First-principles data

With SevenNet-0+D3(BJ) (machine-learned potential), we obtain for LaYO2 [R-3m] an elastic constant C44 of 16.43 GPa, a VRH Poisson's ratio of 0.385, a speed of sound (longitudinal, polycrystalline) of 5.186 km/s, a transverse wave speed cT in a polycrystalline solid of 2.246 km/s and a θD^el of 276.0 K. With LDA, we obtain for Al2BiSbO8 [Cmmm] a ΔHf of -2.22 eV atom⁻¹. With HSE06, we obtain for AgHg2AlSe4 [I-42m] a theoretical minimum direct band gap of 0.953 eV and a directional harmonic mean hole mass ⟨1/mh*⟩⁻¹ of 0.314 m_e. With WC, we obtain for ordered In0.5Ga0.5P [P3m1] (-1.5% [1-100] uniaxial strain) a theoretical band gap of 0.54 eV. In the lab, unstrained In0.5Ga0.5P (phase not stated) shows a band gap of 1.86 eV (lattice-matched to GaAs; varies with ordering). Calculations on wurtzite CdS [P63mc] (+4.5% (0001) biaxial strain) with PBEsol+D3 yield a theoretical minimum direct band gap of 1.147 eV. In experiments on unstrained CdS (P63mc), the band gap is 2.42 eV. With HSE06, we obtain for RbKPdBr4 [Pmmm] (at a pressure of 1.5 GPa) a minimum optical phonon frequency ω_min at the Γ point (imaginary modes negative) of 57.68 cm⁻¹. With mBEEF, we obtain for LiHf2N3 [P-3m1] an electron effective mass m* of 0.65 m_e. With r²SCAN+D3(BJ), we obtain for Ti2PtS4Se2 [P3m1] a theoretical density of 5.289 g cm⁻³, an avg. NN distance rNN of 2.440 Å, a unit-cell parameter a of 3.505 Å, a c of 17.03 Å and a ⟨d⟩ from the Ti site to its 6 NNs of 2.465 Å. Calculations on Hf2S [P63/mmc] (+2.4% uniaxial strain along [11-20], other dimensions held) with HSE06 yield a theoretical band gap of 0.00 eV. With PBEsol, we obtain for wolframite-type ScNbO4 [P2/c] a mean atomic volume of 11.5 Å3/atom. Calculations on Hf2TaV3N6 [R32] with r²SCAN yield a N(E) within ~0.4 eV of EF of 0.421 states/eV per atom. Calculations on ordered BaS0.5Se0.5 [R-3m] with HSE06 yield a unit-cell parameter a of 4.606 Å, a c of 22.59 Å, a theoretical density of 4.630 g cm⁻³, an avg. NN distance rNN of 3.241 Å, a distance from barium to the closest atom in its first coordination shell of 3.223 Å and a maximum distance from Ba to its first-shell neighbors of 3.294 Å.